Simulation summary

tetragonal SnCuPF (P4/mmm, no. 123), substitutional Ag on the Cu site (Ag(Cu)), 12.5% Ag
functional: PBEsol
lattice constant a: 3.888 Å
lattice constant c: 4.512 Å
mean distance from the doped site to its 2 nearest neighbours: 2.351 Å
change in volume per atom: 0.797 %

rhombohedral TaNbCN(112̄0) surface (R3m, no. 160), 4.7 Å film
functional: MACE-MPA-0 (machine-learned potential)
surface energy: 2.5 J/m²

MoReSn2S8 (Pmm2), Sb substituting for Sn (site 2 of 2), 1 in 4
functional: LDA
remark: doubtful: it includes the strain energy of another functional's geometry
substitution energy: 0.5 eV

rhombohedral ZrTaC₂(112̄0) surface (R3̄m, no. 166), 4.8 Å film
functional: PBEsol
mean distance to the nearest neighbour: 2.178 Å
distance between the film's outermost nuclei: 3.179 Å
shortest distance between two atoms: 2.140 Å

4H-SiC(101̄0) surface (P6₃mc, no. 186), 5.4 Å film, hydrogen-capped
functional: PBE+D3
ionization potential: 5.1 eV

chalcopyrite LiInSe₂(110) surface, 8.4 Å film
functional: HSE06@PBE
calculated band gap: 2.8 eV
expt.: bulk LiInSe2 (Pna21): band gap 2.86 eV

pyrite-type PdSe₂(001) surface, 9.4 Å film
functional: LDA
calculated band gap: 0.0 eV
expt.: bulk PdSe2 (layered pentagonal, Pbca): band gap 0.5 eV (optical transmission and reflection)

TiSi (Cmmm), (010) surface, 22.7 Å film
functional: PBE
work function: 3.6 eV